First-principles data

Compound; Symmetry; Case; Method; Remark; Result; expt.
Ga2AsSb; Amm2; -; DFT (r2SCAN); -; "calculated density 5.419 g/cm3; ⟨d_NN⟩ 2.514 Å; cell parameter a 8.368 Å; lattice constant b 8.355 Å; lattice parameter c 11.79 Å"; -
khatyrkite (CuAl2); -; -1.2% biaxial strain in the (100) plane; DFT (r2SCAN); -; mean atomic volume 14.2 Å3/atom; unstrained CuAl2 (I4/mcm): volume 14.96 Å³/atom (diffraction)
Al3Ga3P4N2; P3m1; -1.2% biaxial strain in the (11-20) plane; DFT (r2SCAN); -; mean atomic volume 16.6 Å3/atom; -
tin dioxide; Fd-3m; -; DFT (r2SCAN); -; mean atomic volume 14.9 Å3/atom; SnO2 (P42/mnm): volume 11.97 Å³/atom (diffraction)
AlNi2Pd; P4/mmm; -; PBEsol+SOC; -; "density of states within about 0.2 eV of the Fermi energy 0.904 states/eV per atom; largest atomic spin magnetic moment 0.293 Bohr magnetons; magnitude of the largest atomic orbital magnetic moment 0.022 Bohr magnetons"; -
Ge4S3Te; C2/m; -; BLYP; -; theoretical minimum direct band gap 0.303 eV; -
In4PAs2Sb; P-4m2; -; TM; -; formation energy per atom -0.11 eV per atom; -
CrRuSb2; Pmc2_1; -; SevenNet-0 (machine-learned potential); -; mean atomic volume 18.8 Å3/atom; -
Mg2Ni10As3P; C2; -1.5% biaxial strain in the (010) plane; SCAN+rVV10; -; density of states within about 0.4 eV of the Fermi energy 0.582 states/eV per atom; -
C4H9N5; C2/c; -1.5% biaxial strain in the (001) plane; HSE06+D3; -; theoretical VBM–CBM gap 6.96 eV; -
MgCd3Ta2Pd18; I4mm; -; DFT (r2SCAN); -; "cell parameter a 5.578 Å; lattice parameter c 24.02 Å; calculated density 11.72 g/cm3; ⟨d_NN⟩ 2.754 Å"; -
HgPd5; C2/m; -; PET-OMat-S (machine-learned potential); -; "G_Hill 37.52 GPa; E_VRH 103.7 GPa; polycrystalline Poisson's ratio ν (Hill average) 0.382; polycrystalline longitudinal sound velocity 3.958 km/s; polycrystalline shear wave velocity 1.731 km/s; Debye temperature derived from elastic moduli 230.0 K"; -
Ga2CuSbSe2; I-4m2; -; DFT (r2SCAN); -; "optical reflectivity at a wavelength of 589 nm 28.25 %; n at 589 nm 3.167; 589 nm extinction coefficient 0.541; n at 193 nm 1.524; 193 nm extinction coefficient 2.311"; -
CuAg4Cl5; R3m; +1.6% biaxial strain in the (0001) plane; PET-MAD-S 1.6 (machine-learned potential); -; "strain energy E_s 0.911 meV per atom; average in-plane stress (tensile positive) 0.375 GPa"; -
ScHSSe; Cmc2_1; -; r2SCAN+D3(BJ); -; formation energy per atom -1.34 eV per atom; -
Ni4AuCo3; Cm; -; DFT (PBEsol); -; formation energy per atom 0.12 eV per atom; -
PdZrSi; P6_3mc; -; HSEsol; -; theoretical VBM–CBM gap 0.00 eV; -
Ni2Pt2Co3Fe3; P4mm; -; TM; -; "density of states within about 0.2 eV of the Fermi energy 0.757 states/eV per atom; spin polarization around the Fermi energy -54.33 %; largest atomic spin magnetic moment 2.800 Bohr magnetons"; -
CdNaTlS2; P2/c; -; PET-MAD-S 1.6 (machine-learned potential); without LO-TO splitting; highest phonon wavenumber at q = 0 (without LO–TO splitting) 324 cm⁻¹; -
AlHg2AuSe4; I-42m; -; DFT (r2SCAN); -; "calculated density 7.277 g/cm3; ⟨d_NN⟩ 2.504 Å; cell parameter a 6.017 Å; lattice parameter c 11.86 Å; mean bond length between the Au site and its 4 nearest neighbours 2.621 Å"; -
PbPdMgLi; F-43m; -; DFT (r2SCAN); -; lowest zone-centre optic mode frequency (negative when imaginary) 106.4 cm⁻¹; -
InRbTe; Cmcm; -; PET-OMat-S (machine-learned potential); -; B_0 17 GPa; -
CrMnAs2; Pmn21; -0.5% biaxial strain in the (100) plane; DFT (PBEsol); -; "density of states within about 0.2 eV of the Fermi energy 0.530 states/eV per atom; spin polarization around the Fermi energy -25.59 %; largest atomic spin magnetic moment 2.076 Bohr magnetons; strain energy E_s 0.660 meV per atom; average in-plane stress (tensile positive) -1.438 GPa"; -
MnCaCl5; C2/c; -; hybrid DFT (HSE06); -; magnetic moment 0.57 μ_B/atom; -